First-principles data

Calculations on δ-Ni$_{2}$Al$_{3}$ with vdW-DF2 yield a DOS within ~0.2 eV of E$_{F}$ of 0.275 states/eV per atom. Calculations on Ga [Cmce, No. 64] with PBE+D3 yield a DOS within ~0.2 eV of E$_{F}$ of 0.216 states/eV per atom and an average electron speed at the Fermi level of 7.942 10⁵ m/s. With PBE, we obtain for InAuPdCu [P3m1] a DOS within ~0.2 eV of E$_{F}$ of 0.335 states/eV per atom and an average electron speed at the Fermi level of 8.036 10⁵ m/s. Calculations on SnCuAuPd$_{2}$ [P3m1, No. 156] with r2SCAN yield a DOS within ~0.2 eV of E$_{F}$ of 0.418 states/eV per atom, a direction-averaged ω$_{p}$ of 6.300 eV, an ω$_{p}$ (basal plane) of 6.668 eV, a c-axis Drude plasma frequency of 5.489 eV, a bulk resistivity × MFP, directional mean of 10.37 10⁻¹⁶ Ω m² and a basal-plane resistivity scaling figure of merit (ρ$_{0λ}$) of 9.736 10⁻¹⁶ Ω m². Calculations on SnGe [F-43m] (-1.5% biaxial strain in the (001) plane) with r2SCAN yield a DOS within ~0.2 eV of E$_{F}$ of 0.013 states/eV per atom, a strain energy of 4.217 meV/atom and an average in-plane stress (σ$_{xx}$ + σ$_{yy}$)/2 (tensile > 0) of -1.524 GPa. With RPBE, we obtain for rock-salt NbC [Fm$\bar{3}$m, No. 225] a DOS within ~0.2 eV of E$_{F}$ of 0.377 states/eV per atom, an average electron speed at the Fermi level of 7.929 10⁵ m/s, a direction-averaged ω$_{p}$ of 7.382 eV and a bulk resistivity × MFP, directional mean of 7.234 10⁻¹⁶ Ω m². Calculations on RuRh [P-3m1] with PBEsol yield a DOS within ~0.2 eV of E$_{F}$ of 0.993 states/eV per atom, an average electron speed at the Fermi level of 4.597 10⁵ m/s, a direction-averaged ω$_{p}$ of 7.527 eV, an ω$_{p}$ (basal plane) of 7.995 eV, a c-axis Drude plasma frequency of 6.491 eV and a bulk resistivity × MFP, directional mean of 4.968 10⁻¹⁶ Ω m². With r2SCAN, we obtain for RuNi [R-3m] a DOS within ~0.2 eV of E$_{F}$ of 1.179 states/eV per atom, an average electron speed at the Fermi level of 4.071 10⁵ m/s, a direction-averaged ω$_{p}$ of 7.659 eV, an ω$_{p}$ (basal plane) of 8.013 eV, a c-axis Drude plasma frequency of 6.895 eV and a bulk resistivity × MFP, directional mean of 4.764 10⁻¹⁶ Ω m². With PBEsol, we obtain for δ-TiH$_{2}$ [Fm$\bar{3}$m, No. 225] a DOS within ~0.2 eV of E$_{F}$ of 0.564 states/eV per atom, an average electron speed at the Fermi level of 1.929 10⁵ m/s, a direction-averaged ω$_{p}$ of 2.954 eV and a bulk resistivity × MFP, directional mean of 10.63 10⁻¹⁶ Ω m². Calculations on Rh$_{2}$YGe$_{2}$ [I4/mmm, No. 139] with WC yield a DOS within ~0.2 eV of E$_{F}$ of 0.495 states/eV per atom. Experimentally, AgLa (Pm-3m) has a C11 of 60.3 GPa (270 K, elastic constant measurement) and a C12 of 43.2 GPa (270 K, elastic constant measurement). Calculations on AgLa [Pm$\bar{3}$m, No. 221] with PBEsol yield a DOS within ~0.2 eV of E$_{F}$ of 1.061 states/eV per atom, an average electron speed at the Fermi level of 4.704 10⁵ m/s, a VRH shear modulus G of 14.07 GPa, a VRH Young's modulus of 39.07 GPa, a c$_{11}$ of 66.81 GPa and a c$_{12}$ of 54.25 GPa. With PBEsol, we obtain for ordered Zr$_{0.5}$Ti$_{0.5}$N [R$\bar{3}$m, No. 166] a DOS within ~0.2 eV of E$_{F}$ of 0.388 states/eV per atom, an average electron speed at the Fermi level of 6.860 10⁵ m/s, a VRH shear modulus G of 170.2 GPa, a VRH Young's modulus of 423.5 GPa, a c$_{11}$ of 480.2 GPa and a c$_{12}$ of 143.4 GPa. When ZrN (Fm-3m) at ambient pressure is measured, the Young's modulus is 392 GPa (polycrystal, sound velocity), the C11 is 471 GPa (295 K, neutron scattering) and the C12 is 88 GPa (295 K, neutron scattering). When ZrN (rock salt, Fm-3m) at ambient pressure is measured, the shear modulus is 153 GPa (average shear modulus). Calculations on rock-salt ZrN (at a pressure of 2.5 GPa) with PBEsol yield a DOS within ~0.2 eV of E$_{F}$ of 0.321 states/eV per atom, an average electron speed at the Fermi level of 10.50 10⁵ m/s, a VRH shear modulus G of 161.5 GPa, a VRH Young's modulus of 406.5 GPa, a c$_{11}$ of 608.1 GPa and a c$_{12}$ of 117.2 GPa. With BLYP, we obtain for CdO [Fm$\bar{3}$m, No. 225] a DOS within ~0.2 eV of E$_{F}$ of 0.043 states/eV per atom. Calculations on NiB [Cmcm] (+3% biaxial strain in the (001) plane) with LDA (VWN) yield a DOS within ~0.2 eV of E$_{F}$ of 0.302 states/eV per atom and an average electron speed at the Fermi level of 4.331 10⁵ m/s. With r2SCAN, we obtain for HfWTiC3 [P3m1] a DOS within ~0.2 eV of E$_{F}$ of 0.237 states/eV per atom. In experiments on unstrained Ag (Fm-3m), the plasma energy is 9.2 eV (Drude fit with constant interband permittivity), the plasma energy is 9 eV and the plasma energy is 8.9 eV (Drude fit to optical data). With LDA, we obtain for Ag ((001) biaxial strain, ε = +0.75%) a DOS within ~0.2 eV of E$_{F}$ of 0.251 states/eV per atom, an average electron speed at the Fermi level of 14.74 10⁵ m/s, a direction-averaged ω$_{p}$ of 9.439 eV, an ω$_{p}$ (basal plane) of 9.438 eV, a c-axis Drude plasma frequency of 9.440 eV and a bulk resistivity × MFP, directional mean of 8.216 10⁻¹⁶ Ω m². Calculations on YNi2B2C [I4/mmm] (-3% biaxial strain in the (001) plane, other dimensions held) with PBE yield a DOS within ~0.2 eV of E$_{F}$ of 0.480 states/eV per atom, a strain energy of 28.29 meV/atom and an average in-plane stress (σ$_{xx}$ + σ$_{yy}$)/2 (tensile > 0) of -14.73 GPa. In experiments on Pt (Fm-3m), the plasma energy is 5.1 eV. With r2SCAN, we obtain for Pt a DOS within ~0.2 eV of E$_{F}$ of 1.736 states/eV per atom, an average electron speed at the Fermi level of 4.389 10⁵ m/s, a direction-averaged ω$_{p}$ of 8.850 eV and a bulk resistivity × MFP, directional mean of 3.605 10⁻¹⁶ Ω m². With PW91, we obtain for AlCuTi$_{2}$ [P4/mmm, No. 123] a DOS within ~0.2 eV of E$_{F}$ of 1.156 states/eV per atom and an average electron speed at the Fermi level of 2.958 10⁵ m/s. Calculations on VTiB$_{2}$ [P4/mmm, No. 123] (at the lattice parameters of TiVC$_{2}$) with PBEsol+SOC yield a DOS within ~0.2 eV of E$_{F}$ of 0.335 states/eV per atom and an average electron speed at the Fermi level of 6.388 10⁵ m/s. Calculations on Co$_{2}$LiGe [Fm$\bar{3}$m, No. 225] with SCAN yield a DOS within ~0.2 eV of E$_{F}$ of 0.368 states/eV per atom and an average electron speed at the Fermi level of 5.649 10⁵ m/s. Calculations on MoTa$_{3}$C$_{2}$ [P3m1, No. 156] with RPBE yield a DOS within ~0.2 eV of E$_{F}$ of 0.316 states/eV per atom. With PBE, we obtain for CuAl3 [I4/mmm] a DOS within ~0.2 eV of E$_{F}$ of 0.344 states/eV per atom and an average electron speed at the Fermi level of 12.44 10⁵ m/s.